Simulation summary

LiPtSr2 (R3m) (at the lattice parameters of Sr2PtZn) was studied in PBEsol (remark: doubtful), where its avg. Fermi velocity v_F equals 4.145 10⁵ m/s. Within optB88-vdW, ordered Ta0.5Nb0.5N (P-3m1) ((11-20) biaxial strain, ε = +0.75%) (remark: doubtful) is found to have an avg. Fermi velocity v_F of 4.158 10⁵ m/s. Within PBEsol, CsCl-type InYb is found to have an avg. Fermi velocity v_F of 8.865 10⁵ m/s. Within HSE06, AlZn2 (Immm) (remark: doubtful) is found to have an avg. Fermi velocity v_F of 14.46 10⁵ m/s. BiMg (P63/mmc) was studied in vdW-DF-C09, where its avg. Fermi velocity v_F equals 7.000 10⁵ m/s. Within r2SCAN, PtNi2Ti (P4/mmm) ((001) biaxial strain, ε = -3%) is found to have an avg. Fermi velocity v_F of 3.361 10⁵ m/s, a strain energy per atom of 29.18 meV atom⁻¹ and a mean in-plane stress σ_∥ (positive = tensile) of -12.69 GPa. CdSbAs (P3m1) was studied in MS0 (remark: doubtful), where its avg. Fermi velocity v_F equals 8.857 10⁵ m/s. NiPt (Pmmn) (uniaxial [001] strain of +1%) was studied in PBEsol (remark: doubtful), where its avg. Fermi velocity v_F equals 2.508 10⁵ m/s. Within HSE06, B2 AlIr (remark: doubtful) is found to have an avg. Fermi velocity v_F of 6.276 10⁵ m/s. Within r2SCAN, SnGe (C2/m) (-3.6% biaxial strain in the (010) plane, other dimensions held) (remark: doubtful) is found to have an avg. Fermi velocity v_F of 9.906 10⁵ m/s. Within LAK, Ni2CuAl (P2/m) (remark: doubtful) is found to have an avg. Fermi velocity v_F of 3.241 10⁵ m/s. In experiments on Pd (Fm-3m), the shear modulus is 44.1 GPa (polycrystal, 293 K), the Young's modulus is 115 GPa (fcc, 293 K, static), the Poisson's ratio is 0.39 (polycrystal, 295 K) and the longitudinal speed of sound is 4372 m/s (polycrystal, 293 K). fcc Pd was studied in LDA, where its avg. Fermi velocity v_F equals 3.081 10⁵ m/s, its modulus of rigidity (Hill average) equals 57.18 GPa, its E_Hill equals 158.2 GPa, its ΔE relative to P63/mmc equals -13.38 meV atom⁻¹, its ν (Hill average) equals 0.383 and its longitudinal sound velocity v_l (polycrystalline) equals 4.927 km/s. CuAg (P4/mmm) was studied in WC (remark: doubtful), where its avg. Fermi velocity v_F equals 11.62 10⁵ m/s. LiCu3 (Pm-3m) was studied in WC (remark: doubtful), where its avg. Fermi velocity v_F equals 7.583 10⁵ m/s. MgInSnSb (P4mm) (on the lattice of MgInSnBi) was studied in PBEsol, where its avg. Fermi velocity v_F equals 9.082 10⁵ m/s. L12 SnNi3 was studied in optB88-vdW, where its avg. Fermi velocity v_F equals 1.401 10⁵ m/s. Within LDA, SnTi3 (Pm-3m) ((001) biaxial strain, ε = +1.6%) is found to have an avg. Fermi velocity v_F of 1.987 10⁵ m/s, a strain energy per atom of 0.118 meV atom⁻¹ and a mean in-plane stress σ_∥ (positive = tensile) of 0.239 GPa. Within r2SCAN, awaruite (FeNi3) (remark: doubtful) is found to have an avg. Fermi velocity v_F of 3.755 10⁵ m/s. Within LDA, hcp Ru (P63/mmc) (remark: doubtful) is found to have an avg. Fermi velocity v_F of 6.473 10⁵ m/s. SnAgSr (P-6m2) was studied in PBEsol (remark: doubtful), where its avg. Fermi velocity v_F equals 7.818 10⁵ m/s. Within LDA, ZnCuIrRu (F-43m) (at the lattice parameters of FeIrCuZn) is found to have an avg. Fermi velocity v_F of 2.392 10⁵ m/s. Within PBEsol, NiMoV2 (P4/mmm) (at 1.5 GPa) (remark: doubtful) is found to have an avg. Fermi velocity v_F of 2.450 10⁵ m/s. Pb2In (I4/mmm) was studied in r2SCAN (remark: doubtful), where its avg. Fermi velocity v_F equals 11.73 10⁵ m/s. Within SOGGA, PdSrAs (P-6m2) is found to have an avg. Fermi velocity v_F of 5.693 10⁵ m/s, a modulus of rigidity (Hill average) of 33.68 GPa, an E_Hill of 87.69 GPa, a stiffness matrix element C11 of 153.8 GPa, a stiffness matrix element C12 of 84.30 GPa and a stiffness matrix element C13 of 40.63 GPa.